Computed values

1. hexagonal Cu1 Ru5 (P-62m, no. 189): DFT (r2SCAN) electron-phonon resistivity at 300 K 27.0 μΩ-cm
2. orthorhombic Pt1 Rh1 W1 (Imm2, no. 44): DFT (r2SCAN) electron-phonon resistivity at 300 K 12.0 μΩ-cm
3. monoclinic Hf1 N2 Ta1 Ti2 (Pm, no. 6): DFT (r2SCAN) electron-phonon resistivity at 300 K 46.4 μΩ-cm
4. hexagonal N5 Ta4 Ti1 (P-6m2, no. 187): DFT (PBEsol) electron-phonon resistivity at 300 K 29.1 μΩ-cm
5. rhombohedral Al1 Ca1 Cu1 Zn1 (R3m, no. 160): DFT (PBEsol) electron-phonon resistivity at 300 K 12.1 μΩ-cm
6. tetragonal ordered Ba1.5Ca0.5Mg (P4/mmm, no. 123): DFT (r2SCAN) electron-phonon resistivity at 300 K 56.2 μΩ-cm
7. tetragonal Ca2 La1 Sc1 (P4mm, no. 99), on the lattice of Ca2LaY: DFT (PBEsol) (remark: doubtful) electron-phonon resistivity at 300 K 110.8 μΩ-cm
8. hexagonal Al1 Si1 Ti1 (P-62m, no. 189): DFT (r2SCAN) electron-phonon resistivity at 300 K 76.4 μΩ-cm
9. hexagonal Hf1 N1 Sc1 Sn1 (P6_3mc, no. 186): DFT (PBEsol) electron-phonon resistivity at 300 K 17.7 μΩ-cm
10. TaAl (Cmmm): DFT (PBEsol) electron-phonon resistivity at 300 K 9.4 μΩ-cm; vs observed: TaAl (phase not stated): resistivity = 27 μΩ cm
11. monoclinic Ge2 Si2 V1 W1 (Cm, no. 8): DFT (PBEsol) electron-phonon resistivity at 300 K 17.2 μΩ-cm
12. cubic Hf1 In1 Rh1 Ru1 (F-43m, no. 216): DFT (PBEsol) electron-phonon resistivity at 300 K 9.8 μΩ-cm
13. trigonal Al2 Ca1 Si1 Sn1 (P3m1, no. 156), on the lattice of SrAl2SiSn: DFT (r2SCAN) (remark: doubtful) electron-phonon resistivity at 300 K 93.8 μΩ-cm
14. Zr2MoSi6 (C222): DFT (r2SCAN) electron-phonon resistivity at 300 K 22.1 μΩ-cm
15. tetragonal Au1 Ca1 Si1 (P4/nmm, no. 129): DFT (r2SCAN) electron-phonon resistivity at 300 K 57.9 μΩ-cm
16. tetragonal Cu2 Ge1 P1 Sr1 (I4mm, no. 107), on the lattice of SrPd2GeP: DFT (r2SCAN) electron-phonon resistivity at 300 K 29.7 μΩ-cm
17. Rh2ZnB2 (I4/mmm): DFT (r2SCAN) electron-phonon resistivity at 300 K 11.6 μΩ-cm
18. hexagonal B6 Hf2 Ti1 (P6/mmm, no. 191): DFT (r2SCAN) electron-phonon resistivity at 300 K 6.0 μΩ-cm
19. monoclinic Al1 Cu1 (Cm, no. 8): DFT (PBEsol) electron-phonon resistivity at 300 K 8.9 μΩ-cm; vs observed: Al1 Cu1 (C2/m): resistivity = 8.7 μΩ cm (295 K)
20. cubic Ir1 Nb1 Ta1 Ti1 (F-43m, no. 216): DFT (PBEsol) electron-phonon resistivity at 300 K 15.8 μΩ-cm
21. Lu3AsS2 (P-3m1): DFT (PBEsol) electron-phonon resistivity at 300 K 22.9 μΩ-cm
22. MgYNi2Si2 (P-3m1): DFT (r2SCAN) electron-phonon resistivity at 300 K 20.7 μΩ-cm
23. trigonal Hf2 N4 V1 Zr1 (P3m1, no. 156): DFT (PBEsol) electron-phonon resistivity at 300 K 64.7 μΩ-cm
24. monoclinic Ag2 Al5 (C2/m, no. 12), on the lattice of Co2Al5: DFT (r2SCAN) electron-phonon resistivity at 300 K 4.4 μΩ-cm
25. hexagonal Ca1 Sn1 Zn1 (P6_3/mmc, no. 194), on the lattice of BaZnSn: DFT (r2SCAN) (remark: doubtful) electron-phonon resistivity at 300 K 373.1 μΩ-cm
26. TiAgCu4 (F-43m): DFT (r2SCAN) electron-phonon resistivity at 300 K 55.2 μΩ-cm
27. TiV3CN3 (Pm-3m): DFT (PBEsol) (remark: doubtful) electron-phonon resistivity at 300 K 46.9 μΩ-cm
28. orthorhombic Ge1 Si1 Ti1 W1 (Pmm2, no. 25): DFT (PBEsol) electron-phonon resistivity at 300 K 27.1 μΩ-cm
29. hexagonal B2 Se1 Te1 Zr4 (P-6m2, no. 187), on the lattice of Zr4C2TeSe: DFT (PBEsol) electron-phonon resistivity at 300 K 37.0 μΩ-cm
30. Ca3PdAg2 (P4/mmm): DFT (PBEsol) electron-phonon resistivity at 300 K 12.0 μΩ-cm
31. tetragonal Cu5 Se1 Zn1 (P4/mmm, no. 123): DFT (PBEsol) electron-phonon resistivity at 300 K 13.5 μΩ-cm
32. tetragonal Ir2 Pt1 (I4/mmm, no. 139): DFT (r2SCAN) electron-phonon resistivity at 300 K 8.5 μΩ-cm